Experiment gives GeS3Sn (P21/c) a band gap of 2.23 eV. MS-B86bl gives GeS3Sn (space group P2_1/c) a calculated VBM–CBM gap of 1.61 eV.
rev-vdW-DF2 predicts that CHfN2Nb2 (space group I4mm) has a calculated VBM–CBM gap of 0.00 eV.
BLYP gives the (010) face of Rb2CaSn2Se4 (rubidium calcium tin selenide) (space group C2/m) (6.2 Å thick film) (remark: doubtful: the cell's symmetry or starting geometry may have kept it from a lower structure) a calculated VBM–CBM gap of 1.68 eV.
HSE06 gives CrTiZrN3 (chromium titanium zirconium nitride) (space group I4mm) a calculated VBM–CBM gap of 0.00 eV.
HSE06 predicts that the (110) face of Pd2Au3CuSn6 intermetallic (space group C2/m) (4.1 Å thick film) has a calculated VBM–CBM gap of 0.00 eV.
HSE06 gives a (110) thin film of Sr5MgIn4 intermetallic (around 9 angstroms thick, outermost indium swapped out for gallium) a calculated VBM–CBM gap of 0.00 eV.
HSE06 predicts that TaIr3 (space group R-3m) has a calculated VBM–CBM gap of 0.00 eV.
HISS gives V4N3 (vanadium nitride) (space group I4/mmm) a calculated VBM–CBM gap of 0.00 eV.